Computed values

Task: estimate the HSE06 result for Cs3LaBr6 [C2/c, monoclinic].
Answer: calculated Eg 5.36 eV

Q: What does HSE06 give for chalcopyrite CdSiAs2 [I-42d, tetragonal]?
A: The calculated Eg is 1.43 eV.
Measurements on it find a band gap of 1.6 eV.

Q: What does HSE06 give for EuMn2O5 [Pbam]?
A: The calculated Eg is 2.19 eV.

Q: What does HSE06 give for Sr2AlRuO6 [R-3m]?
A: The calculated Eg is 2.51 eV.

Q: What does HSE06 give for Tl2YPuO6 [Fm-3m, cubic]?
A: The calculated Eg is 1.71 eV.

Task: estimate the HSE06 result for SrTb2S4 [Pnma, orthorhombic] (remark: 4f levels left out).
Answer: calculated Eg 2.67 eV
Measurements on SrTb2S4 (Pnma) find a band gap of 2.88 eV (orthorhombic).

Q: What does r2SCAN give for K3AgGe4 [Pmmn, orthorhombic]?
A: The calculated Eg is 1.08 eV.

Q: What does HSE06 give for perovskite NdRhO3 (remark: 4f levels left out)?
A: The calculated Eg is 2.27 eV.

Task: estimate the HSE06 result for Na5EuNbP4 [Cc, monoclinic].
Answer: calculated Eg 1.32 eV

Q: What does r2SCAN+rVV10 give for CsBrF [I4/mmm, tetragonal]?
A: The calculated Eg is 2.86 eV.

Task: estimate the HSE06 result for Sr6Ti3MoO14 [Pmm2, orthorhombic].
Answer: calculated Eg 0.00 eV

Q: What does r2SCAN give for Rh2AuBe3 [P4/mmm, tetragonal]?
A: The calculated Eg is 0.00 eV.

Q: What does HSE06 give for BaCu2CdF8 [I422, tetragonal]?
A: The calculated Eg is 5.42 eV.

Q: What does HSE06 give for CaSi23 [Pm-3n, cubic]?
A: The calculated Eg is 0.00 eV.

Task: estimate the HSE06 result for RbNaHg2Sb2 [P-3m1, trigonal].
Answer: calculated Eg 0.00 eV

Task: estimate the HSE06 result for Ca5Pu3N8 [R-3m, rhombohedral].
Answer: calculated Eg 0.54 eV

Q: What does GW (G0W0 from r2SCAN) give for PbZrO3 [R-3, rhombohedral]?
A: The calculated Eg is 4.43 eV.

Q: What does HSE06 give for ordered PdSn0.25Ge0.75 [Pm, monoclinic]?
A: The calculated Eg is 0.00 eV.

Task: estimate the HSE06 result for Sc6Ge2SeS3 [C2/m, monoclinic].
Answer: calculated Eg 0.00 eV

Task: estimate the r2SCAN result for La2VIr3P4 [P-4m2, tetragonal].
Answer: calculated Eg 0.00 eV

Q: What does HSE06 give for FeZrI6 [P-31m, trigonal]?
A: The calculated Eg is 2.56 eV.

Q: What does HSE06 give for Sr2OsO5(OH) [P1, triclinic]?
A: The calculated Eg is 1.65 eV.

Task: estimate the r2SCAN result for Sr2Pd6GeBi [C2/m, monoclinic].
Answer: calculated Eg 0.00 eV

Task: estimate the HSE06 result for Ca2CuScO3Se [P4/nmm, tetragonal].
Answer: calculated Eg 2.60 eV

Q: What does HSE06 give for elpasolite Cs2KEuF6?
A: The calculated Eg is 5.30 eV.

Task: estimate the r2SCAN result for Ba2InSn3 [Fmmm, orthorhombic].
Answer: calculated Eg 0.00 eV

Task: estimate the HSE06 result for KV2O4(SeO3) [Pnma].
Answer: calculated Eg 3.43 eV

Q: What does HSE06 give for Rb2Na2CdP2 [R-3m, rhombohedral]?
A: The calculated Eg is 1.42 eV.

Task: estimate the HSE06 result for EuAl2As2O7 [R32, rhombohedral].
Answer: calculated Eg 2.93 eV

Task: estimate the HSE06 result for Co5(TeO3)4Br2 [C2/c, monoclinic].
Answer: calculated Eg 3.94 eV

Task: estimate the HSE06 result for Mo2O3(PO4)2 [P21/m].
Answer: calculated Eg 3.14 eV

Task: estimate the r2SCAN result for Cs3Ag(PO4)2 [C2/m].
Answer: calculated Eg 1.08 eV